crystal, symmetry, case, functional, result
orthorhombic ScTi15O32, Amm2, -, r2SCAN+U, theoretical density 3.81 g/cm³; N(EF) 0.232 per eV per atom
tetragonal TiMo2B2, P4/mbm, -, DFT-r2SCAN, formation energy per atom -0.69 eV per atom
monoclinic InAl2Sb3, Cc, H interstitial (H_i), "r2SCAN+rVV10, against HSE06's band edges", "deepest defect transition level, from the nearer of the VBM and CBM 0.53 eV; donor energy level below the bottom of the conduction band 1.09 eV; acceptor transition level relative to the valence band maximum 0.53 eV; H⁺ interstitial formation energy at the valence band edge 1.40 eV"
tetragonal CaSiN2, I-42d, -, an estimate of Ce³⁺'s light (PBEsol ΔSCF and a learned potential's force constants), "estimated Stokes shift of the Ce³⁺ emission 0.20 eV; est. emission FWHM per band (Ce³⁺ doublet, 300 K) 181 meV"
LiInN, P63/mmc, -, DFT-r2SCAN, theoretical density 5.68 g/cm³; energy relative to the most stable decomposition products -35 meV atom⁻¹; atomisation energy per atom 3.28 eV per atom
ZrCoSi, Pnma, -, DFT-PBEsol, mean atomic volume 14.4 Å³/atom
NbGaGe, Fdd2, "(113) surface, slab: large", the study of adsorption in BEEF-vdW (on RPBE's structures), standard deviation of the hydrogen adsorption energy over the BEEF-vdW ensemble 0.08 eV; standard deviation of the nitrogen adsorption energy over the BEEF-vdW ensemble 0.20 eV; BEEF-vdW ensemble uncertainty in the adsorption energy difference between H and N 0.19 eV
Sr8Al12AsO24I, P-43m, -, DFT-r2SCAN, formation energy per atom -3.18 eV per atom
hexagonal Co3RhSn4, P-62m, (11-20)-oriented surface, DFT-r2SCAN, surface energy per unit area 1.41 J m⁻²
triclinic Li2SrCaGa2N4, P-1, -, PBE0, theoretical Eg 3.95 eV
Sc3ZrC2SbHF, P63mc, -, DFT-r2SCAN, theoretical density 5.04 g/cm³; atomisation energy per atom 5.63 eV per atom; N(EF) 0.412 per eV per atom
TaMo2C3, P63/mmc, -, DFT-r2SCAN, modulus of elasticity in shear 210 GPa; Young's modulus (Y) 524 GPa
monoclinic Na2Ta5N8, P2/c, -, DFT-r2SCAN, theoretical density 10.05 g/cm³; energy relative to the most stable decomposition products 60 meV atom⁻¹; atomisation energy per atom 6.50 eV per atom; N(EF) 0.20 per eV per atom
cubic TaNiAl, F-43m, neutral Al vacancy defect (Vac_Al), DFT-r2SCAN, ΔM_tot per vacancy 2.21 μB
monoclinic LiInSi2N4, Pc, -, DFT-r2SCAN, modulus of elasticity in shear 104 GPa; Young's modulus (Y) 259 GPa
trigonal PbBiHf4N3, P3m1, -, DFT-r2SCAN, mean atomic volume 17.1 Å³/atom
monoclinic Ti2Nb4N3Cl4F2, C2/m, -, r2SCAN+D4, theoretical density 4.86 g/cm³; energy relative to the most stable decomposition products 141 meV atom⁻¹; N(EF) 0.31 per eV per atom
Y5NbWO12, C2, (10-1) surface, DFT-r2SCAN, surface energy per unit area 1.43 J m⁻²
orthorhombic SrHf4N6, Cmcm, -, r2SCAN+rVV10, magnetic moment per atom 0.00 μB per atom
Ta4Se9, P3m1, no spin, r2SCAN+D4, formation energy per atom -0.78 eV per atom
trigonal La6GeTe5, P-3m1, -, rev-vdW-DF2, theoretical density 6.46 g/cm³; energy relative to the most stable decomposition products 27 meV atom⁻¹; N(EF) 0.58 per eV per atom
orthorhombic TiTa3Ni2, Fmm2, -, DFT-r2SCAN, formation energy per atom -0.25 eV per atom
trigonal Ni5MnO6, P3112, "neutral Ni vacancy defect (Vac_Ni), Ni-rich", r2SCAN+U, energy of formation 1.41 eV
orthorhombic ZnGeMoO6, Pbcn, -, DFT-HSE06, formation energy per atom -1.73 eV per atom